We ran r²SCAN on SrSi2 in P6/mmm and found that its E_f is -0.4 eV atom⁻¹. Measurements on SrSi2 (I41/amd) find a formation enthalpy of -120.9 kJ/mol (298 K, Knudsen effusion mass spectrometry and weight loss).
We ran GW (G0W0 from PBE) on Sn3GeSe4 in Pm (+1% biaxial strain in the (001) plane) and found that its calculated band gap is 0.9 eV.
When fergusonite YNbO4 in C2/c (+1.5% axial strain in the [001] direction) is calculated with HSE06@PBE, the calculated lowest direct bandgap is 5.781 eV. As measured, unstrained YNbO4 (C2/c) has an optical gap of 4.3 eV (luminescence excitation spectrum).
We ran GFN1-xTB (tight binding) on HfTi3N4 in C2/m (-1% biaxial strain parallel to (100)) and found that its strain energy is 2.227 meV/atom and its avg. in-plane stress (+ = tension) is -4.206 GPa.
We ran PBE on Ba2RuTaO6 in P4/mmm and found that its total magnetic moment per atom is 0.1 μ_B/atom.
When TaWO4 in P-421m (+3% axial strain in the [100] direction) is calculated with PBEsol, the average DOS within approximately ±0.4 eV of the Fermi level is 0.377 states/eV per atom, the strain energy is 5.569 meV/atom and the uniaxial stress (+ tensile, − compressive) is 5.650 GPa.
We ran PBE+D3(BJ) on NbWS4 in Cm (-1.2% biaxial strain in the (100) plane) and found that its longest S–neighbour distance in the first coordination sphere is 2.453 Å and its strain perpendicular to the (100) plane is 0.333 %.
We ran PBEsol on diamond-cubic Ge and found that its average volume per atom is 23 Å³/atom. As measured, Ge (Fd-3m) has a volume of 22.64 Å³/atom (298 K, diffraction).
We ran PBE+D3(BJ) on quartz-type AlAsO4 (remark: doubtful: it includes the strain energy of another functional's geometry) and found that its E_f is -1.8 eV atom⁻¹. Experimentally, AlAsO4 (P3121) has a formation enthalpy of -1431.1 kJ/mol (298.15 K).
When TiPtSi2 in P21/m is calculated with PBE, the average DOS within approximately ±0.2 eV of the Fermi level is 0.375 states/eV per atom.
When a two-dimensional (2D) nanosheet of Hf2SSe2Te is calculated with PBE (remark: doubtful: the gap is so narrow that the bands may be crossed or inverted), the calculated lowest direct bandgap is 0.254 eV.
We ran SevenNet-l3i5 (machine-learned potential) on AuIn3PAs3 in Amm2 (remark: without LO-TO splitting) and found that its highest-frequency Γ mode without LO–TO splitting is 286 cm-1.
We ran PET-OMat-S (machine-learned potential) on wurtzite InN in P63mc (+1.5% biaxial strain in the (10-10) plane, other dimensions held) and found that its strain energy is 5.968 meV/atom and its avg. in-plane stress (+ = tension) is 3.853 GPa.
We ran GFN1-xTB (tight binding) on a two-dimensional (2D) nanosheet of ZrS2 (remark: without LO-TO splitting) and found that its highest-frequency Γ mode without LO–TO splitting is 341 cm-1.
When H2PbNi2As2O10 in C2/m is calculated with PBE (remark: not the ground state), the E_f is -1.1 eV atom⁻¹.
When Na2BaMgP2O8 in P-3 (-1.5% biaxial strain parallel to (0001)) is calculated with PBE (remark: without LO-TO splitting), the highest-frequency Γ mode without LO–TO splitting is 1075 cm-1.
We ran PBE0@PBE on Al2Te3 in Cc and found that its calculated band gap is 2.7 eV. Experimentally, Al2Te3 (phase not stated) has a band gap of 2.5 eV.
We ran PBEsol on GaAlPAs in R3m (-1% biaxial strain parallel to (11-20)) and found that its strain energy is 2.288 meV/atom and its avg. in-plane stress (+ = tension) is -1.653 GPa.
We ran PBEsol on VWSi4 in C2/m and found that its average DOS within approximately ±0.2 eV of the Fermi level is 0.334 states/eV per atom.
When ZnSnAs2 in P-4m2 is calculated with PBE0, the calculated band gap is 1.0 eV. When ZnSnAs2 (chalcopyrite, I-42d) is measured, the band gap is 0.73 eV (at Γ).
When RuNiAl2 in P4/mmm (+1.6% axial strain in the [001] direction) is calculated with PW91, the average volume per atom is 13 Å³/atom.
When a two-dimensional (2D) nanosheet of WSeS is calculated with PBE, the electron band mass is 0.32 m_e.
We ran PBEsol on IrCoSi2 in P21 and found that its average volume per atom is 12 Å³/atom.
We ran PBEsol on LaScO3 in P3m1 and found that its electron band mass is 1.01 m_e.